hexagonal Al₃CoTi₂ in P6₃/mmc
functional: optB86b-vdW+SOC
magnetization M: 0.28 μ_B/atom

Si4AsN3O2 in P1, P1 order with 46% unlike pairs
functional: HSE12
computed electronic band gap: 4.76 eV

orthorhombic sodium monouranate in Pbam, under +4.5% shear between [010] and [100]
functional: mTASK
directionally averaged hole effective mass (harmonic mean): 3.152 mₑ

monoclinic Ge₅Mg₃P₆Sn in Cm
functional: PET-OMat-S (machine-learned potential)
bulk modulus K: 47 GPa

Re4Fe2CoNi3 in P4mm
functional: DFT-LDA
electronic density of states near the Fermi level (within about 0.2 eV): 1.139 states/eV per atom
spin polarisation near the Fermi level: -3.17 %
largest local magnetic moment (spin contribution): 1.824 μ_B

monoclinic Au₂Ge₂Sc₃Zn₂ in Cm
functional: HSE06 hybrid DFT
formation energy from the elements: -0.66 eV per atom

orthorhombic carbon diselenide in Cmce, external pressure of 4 GPa
functional: r²SCAN+D3(BJ)
computed electronic band gap: 1.32 eV

Ti2NbVO8 in P2/m, +1% biaxial strain in the (001) plane
functional: HSE06 hybrid DFT
computed electronic band gap: 1.82 eV

tetragonal BaCl₄Pb in P4/mmm
functional: SCAN
directionally averaged hole effective mass (harmonic mean): 1.490 mₑ

rhombohedral LuOPZn in R3̄m, uniaxial [0001] strain of +2.4%
functional: HSE06 hybrid DFT
computed electronic band gap: 1.60 eV

K4HClBr2 in P2/m
functional: r²SCAN-L
formation energy from the elements: -1.59 eV per atom

rhombohedral AlClS in R3m
functional: r²SCAN+D3(BJ)
computed direct gap Eg,dir: 4.501 eV

Ag2GaAsSe4 in I-4
functional: DFT (PBEsol)
strong-absorption edge at α = 10 × 10⁴ cm⁻¹: 1.237 eV
589 nm reflectivity: 41.44 %
real refractive index (589 nm): 3.490
absorption index k at 589 nm: 1.917
real refractive index (193 nm): 1.720
absorption index k at 193 nm: 2.017

Pb5HgSe3Te3 in P3m1
functional: r2SCAN meta-GGA
electron effective mass m*: 0.20 mₑ

orthorhombic Bi₂La in Cmcm
functional: SG4
electronic density of states near the Fermi level (within about 0.2 eV): 0.529 states/eV per atom

orthorhombic Ba₂BiLi₂Sb in Imma
functional: DFT (PBEsol)
remark: doubtful: the gap is so narrow that the bands may be crossed or inverted
computed direct gap Eg,dir: 0.127 eV

orthorhombic FeIr₃ in Cmcm, biaxially strained by +2% in the (001) plane, cell otherwise fixed
functional: N12
electronic density of states near the Fermi level (within about 0.4 eV): 1.173 states/eV per atom
largest local magnetic moment (spin contribution): 2.342 μ_B

tetragonal Cu₉Mn₂Sb in P4/mmm
functional: SevenNet-0 (machine-learned potential)
formation energy from the elements: 0.11 eV per atom

orthorhombic Cs₂PtSb₂ in Cmcm
functional: DFT (PBEsol)
remark: doubtful
directionally averaged hole effective mass (harmonic mean): 0.451 mₑ

Pt2Si in I4/mmm, -2% uniaxial strain along [110]
functional: r2SCAN meta-GGA
average volume per atom: 15.3 A^3/atom
measured: unstrained Pt2Si (I4/mmm): volume 15.49 Å³/atom (diffraction)

trigonal O₆SbYZr in P3̄1c
functional: HSE06 hybrid DFT
computed electronic band gap: 5.48 eV

tetragonal Hf₂Mg₂Mn in I4/mmm
functional: PET-OMat-S (machine-learned potential)
remark: without LO-TO splitting
maximum zone-center phonon frequency (no LO-TO splitting): 235 cm⁻¹

cubic GeNi₇ in Fm3̄m
functional: r2SCAN meta-GGA
unit cell dimension a: 7.021 Å
crystallographic density Dx: 9.281 g/cm³
mean nearest-neighbour distance: 2.482 Å

monoclinic Hf₂Ni₂Si₆VW in Cm
functional: MS0
computed electronic band gap: 0.00 eV